Crystal, Symmetry, System, Method, Volume [Å³/atom], measured
LiNbPt2, P4/mmm, under biaxial strain of +2% in the (001) plane, r²SCAN, 14.7, -
In2GaAl2Sb5, I-4m2, -, r²SCAN, 31.6, -
PbMoF6, P312, uniaxial strain ε = +3% along [0001], CHGNet 0.3.0 (machine-learned potential), 17.8, -
C8H6Se2, P2_1/c, under 1.5 GPa, HSE06+D3(BJ), 10.8, -
Y2Ni2CGe2, C2/m, -, r²SCAN, 16.2, -
TaWN2, P-6m2, -, PBEsol, 10.4, -
HfTaW2Ge2, P4mm, -, HSE06, 16.8, -
Bi2Ge2Se7, C2/m, -, PBEsol, 29.5, -
willemite-II Si3N4, I-43d, +1% biaxial strain in the (001) plane, GFN1-xTB (tight binding), 10.5, "unstrained Si3N4 (P63/m): volume = 10.39 Å³/atom (150 K, diffraction)"
C18H10Cl2O2S2, P-1, under 1.5 GPa, r²SCAN+D3(BJ), 10.1, "C18H10Cl2O2S2 (P-1) at ambient pressure: volume = 11.20 Å³/atom (130 K, diffraction)"
Cu2ZnCdGa2S6, P1, under biaxial strain of -1.2% in the (001) plane, PBEsol, 19.1, -
Eu2H3Cl, P-3m1, -, r²SCAN, 15.6, -
hematite (Fe2O3), -, -, MACE-MPA-0 (machine-learned potential), 10.9, volume = 10.06 Å³/atom (diffraction)
WInO4, P-3m1, under biaxial strain of -2% in the (10-10) plane, PBEsol, 17.7, -
Co2CuAl, P4/mmm, -, PBEsol, 11.1, -
InGaAl2BAs5, Cm, -, HSE06, 21.7, -